DFT results

Hf<sub>2</sub>Mo<sub>2</sub>C<sub>3</sub> (space group C2/m), (110) facet, 9.0 Å thin film
functional: HSE06
workfunction: 2.82 eV

ordered CdSe<sub>0.6</sub>Te<sub>0.4</sub> (space group I-4m2), (100) facet, 8.8 Å thin film
functional: HISS
E<sub>vac</sub> − E<sub>CBM</sub>: 3.87 eV

ordered NbAs<sub>0.25</sub>P<sub>0.75</sub> (space group Pm), selenium replacing arsenic (Se<sub>As</sub>) (site 2 of 2), 1 out of 4
functional: r2SCAN
a-axis lattice constant: 6.746 Å
b: 3.366 Å
unit-cell parameter c: 12.02 Å
mean dopant-site bond length (CN = 6): 2.620 Å
volumetric strain based on volume per atom: -0.016 %

Nb3Ru4In (space group R-3m)
functional: HSE12s
density of states N(E) averaged over approximately E<sub>F</sub> ± 0.4 eV: 0.802 states/eV per atom

Mg<sub>2</sub>CuAlSe<sub>4</sub> (space group I-42m), zinc replacing magnesium (Zn<sub>Mg</sub>), 1 out of 8
functional: HSE06
remark: doubtful: it includes the strain energy of another functional's geometry
substitution energy E<sub>sub</sub>: 1.08 eV

Au<sub>5</sub>CuBi<sub>4</sub> (space group I4), (110) facet, 12.1 Å thin film
functional: PBEsol
average nearest-neighbour interatomic distance: 2.691 Å
vertical distance between the film's topmost and bottommost nuclei: 10.67 Å
shortest interatomic distance: 2.531 Å

BeCuAgCl<sub>4</sub> (space group I-4)
functional: r2SCAN
average volume per atom: 22.7 Å3/atom

Zn<sub>2</sub>GaNO<sub>2</sub> (space group Cmc2<sub>1</sub>), (100) facet, 14.4 Å thin film
functional: HSE06
IP: 6.28 eV

SnGe2SeTe2 (space group Cm), (010) surface, 6.3 Å film
functional: HSE06
calculated minimum direct energy gap: 0.875 eV

Ag<sub>3</sub>Cu<sub>4</sub> (space group P1), neutral copper vacancy defect (Vac<sub>Cu</sub>) (next to 5 Ag and 7 Cu), supercell size: 35 atoms
functional: WC
density of states N(E) averaged over approximately E<sub>F</sub> ± 0.4 eV: 0.288 states/eV per atom

CrP2 (space group C2/m), (100) surface, 14.1 Å film
functional: PBEsol
density of states N(E) averaged over approximately E<sub>F</sub> ± 0.2 eV: 0.406 states/eV per atom

Fr<sub>2</sub>CuF<sub>6</sub> (space group Fm-3m)
functional: r2SCAN
remark: doubtful: the cells may differ in a second way, such as a distortion that only some of them made, so their differences needn't come from the stated change
density of states N(E) averaged over approximately E<sub>F</sub> ± 0.4 eV: 0.312 states/eV per atom

Ag<sub>2</sub>CuAl<sub>4</sub> (space group Imm2), neutral aluminum vacancy defect (Vac<sub>Al</sub>) (next to 2 Ag and 10 Al), vs. pure elements, 35 atoms/cell
functional: r2SCAN
defect formation energy: 0.48 eV

monoclinic Y2O3 (space group C2/m), Si substituting for O (site 3 of 5), 1 in 27
functional: PBEsol
total spin magnetic moment of the cell: 2 Bohr magnetons
maximum local spin moment: 0.736 Bohr magnetons

F3 Li2 Rb1(100) surface (space group I4/mmm, #139), 5.8 Å film
functional: HISS
calculated minimum direct energy gap: 8.405 eV

RbZn<sub>2</sub>BO<sub>3</sub>Br<sub>2</sub> (space group R32), neutral bromine vacancy defect (Vac<sub>Br</sub>), supercell size: 36 atoms
functional: HSE06
calculated maximum gap around the Fermi energy: 3.237 eV
calculated gap between the highest occupied and lowest unoccupied levels: 1.319 eV
total spin magnetic moment of the cell: 1 Bohr magnetons
maximum local spin moment: 0.118 Bohr magnetons
experiment: undoped RbZn2BO3Br2 (R32): optical gap 5.79 eV (UV absorption edge)

WTi<sub>2</sub>VO<sub>8</sub> (space group Cmmm)
functional: r²SCAN+D3(BJ)
remark: not the ground state
density of states N(E) averaged over approximately E<sub>F</sub> ± 0.4 eV: 0.333 states/eV per atom
electron spin polarization in an energy window around E<sub>F</sub>: 57.53 %
maximum local spin moment: 1.807 Bohr magnetons

Sr<sub>2</sub>Cu<sub>2</sub>ZnO<sub>2</sub>S<sub>2</sub> (space group I4/mmm), (100) facet, 7.9 Å thin film
functional: HSE06
calculated electronic band gap: 1.89 eV
experiment: bulk Sr2Cu2ZnO2S2 (I4/mmm): band gap 2.5 eV

V<sub>6</sub>SiC<sub>3</sub> (space group P2<sub>1</sub>/m), neutral vanadium antisite on the silicon site, vs. pure elements, 40 atoms/cell
functional: HSE06
remark: doubtful: it includes the strain energy of another functional's geometry
defect formation energy: 2.18 eV

BaMgZnGa<sub>2</sub> (space group I-4m2)
functional: MS1
formation energy per atom: -0.34 eV/atom

Sc<sub>4</sub>TiIr<sub>5</sub> (space group P4/mmm), (110) facet, 4.4 Å thin film
functional: HSEsol
remark: doubtful: it includes the strain energy of another functional's geometry
surface energy: 2.14 J/m2

WRh3 (space group P63/mmc), Ir substituting for W, 1 in 6
functional: optB86b-vdW
density of states N(E) averaged over approximately E<sub>F</sub> ± 0.4 eV: 0.919 states/eV per atom

Pd<sub>8</sub>Cu (space group I4/mmm)
functional: EAM (force field)
remark: without LO-TO splitting
top zone-centre optical mode: 192 cm⁻¹

CdZn<sub>6</sub>O<sub>7</sub> (space group C2), nitrogen replacing oxygen (N<sub>O</sub>) (site 1 of 4), dopant: N, 14.3%
functional: LDA
total spin magnetic moment of the cell: 0.994 Bohr magnetons
maximum local spin moment: 0.369 Bohr magnetons

TiAgZn<sub>6</sub> (space group P4/mmm), magnesium replacing titanium (Mg<sub>Ti</sub>), 1 out of 4
functional: HSE06
density of states N(E) averaged over approximately E<sub>F</sub> ± 0.4 eV: 0.277 states/eV per atom

PtTe (space group P4<sub>2</sub>/mmc), (101) facet, 6.8 Å thin film
functional: optB88-vdW
density of states N(E) averaged over approximately E<sub>F</sub> ± 0.2 eV: 0.603 states/eV per atom

Cs<sub>2</sub>In<sub>2</sub>As<sub>2</sub>O (space group C2/m), (010) facet, 6.5 Å thin film
functional: SevenNet-l3i5+D3(BJ) (machine-learned potential)
surface energy: 0.46 J/m2

HfO<sub>2</sub> (space group Pmn2<sub>1</sub>)
functional: r2SCAN
average volume per atom: 11.0 Å3/atom
experiment: HfO2 (P21/c): volume 11.53 Å³/atom (diffraction)

Rb<sub>2</sub>TeAt<sub>6</sub> (space group I4/m)
functional: MS1
average electron effective mass: 0.37 m₀

CuSnSbSe<sub>3</sub> (space group P2<sub>1</sub>/m), (001) facet, 8.7 Å thin film
functional: r2SCAN
E<sub>vac</sub> − E<sub>CBM</sub>: 3.97 eV

Ca2Pb (space group Pnma), (100) surface, 18.4 Å film
functional: HSEsol
IP: 2.70 eV

Zr<sub>3</sub>SeS (space group Cmcm)
functional: HSE06
ΔH<sub>mix</sub> relative to Zr<sub>3</sub>Se<sub>2</sub> (I4/mmm) and Zr<sub>3</sub>S<sub>2</sub> (I4/mmm): 14.49 meV atom⁻¹